DFT results

[hybrid DFT (HSE06)] K2ThCu2S4 (C2/m), at 1.5 GPa: unit-cell edge length a = 14.44 Å, b-axis length = 4.001 Å, unit cell dimension c = 7.500 Å, theoretical density = 4.612 g/cc, average nearest-neighbor distance ⟨d_NN⟩ = 2.595 Å, min. S–1NN distance = 2.363 Å [lab value: K2ThCu2S4 (C2/m): a = 14.522, b = 4.026, c = 7.566 Å (on the paper's own axes)]
[GW (G₀W₀@LDA)] MgCa2Se3 (P-3m1): calculated bandgap energy = 3.54 eV
[DFT (r2SCAN)] GaRe5 (Cmmm), -3% (100) biaxial strain (remark: without LO-TO splitting): highest Γ-point phonon frequency = 244 1/cm
[SevenNet-l3i5 (machine-learned potential)] GaAlSrGe2O8 (P3): Debye temperature from elastic constants = 382.2 K
[DFT (PBEsol)] W2MoN3 (Cm) (remark: without LO-TO splitting): highest Γ-point phonon frequency = 526 1/cm
[DFT (r2SCAN)] Pb3SiGe8 (P1): DOS near E_F (about ±0.4 eV) = 0.084 states/eV per atom, maximum zone-centre vibrational frequency of the computational cell = 353.5 1/cm, ΔH_mix relative to PbGe2 (Imm2) and SiGe2 (Imm2) = 21.90 meV atom⁻¹
[DFT (LDA)] CaGe2Zn2 (I4/mmm): mean atomic volume = 18.0 Å3/atom [lab value: volume = 19.23 Å³/atom (diffraction)]
[PBEsol+DMFT] FeMn3Al4 (P4/mmm): maximum long-time d-shell magnetic moment in the paramagnetic phase = 2.550 μ_B, largest instantaneous d-electron local moment = 2.951 μ_B
[DFT (PBEsol)] CuSn2 (I4/mcm): ΔH_f = 0.00 eV per atom
[SevenNet-0 (machine-learned potential)] Pd3PtS8 (P-3m1) (remark: doubtful: it includes the strain energy of another functional's geometry): ΔH_mix relative to PdS2 (P-3m1) and PtS2 (P-3m1) = -3.716 meV atom⁻¹
[DFT (PBEsol)] CuMgTlS2 (P2/c), under an applied pressure of 1.5 GPa: calculated minimum vertical band gap = 1.552 eV
[PET-OMAD-S (machine-learned potential)] Sr2Cu2In (Immm): K_0 = 41 GPa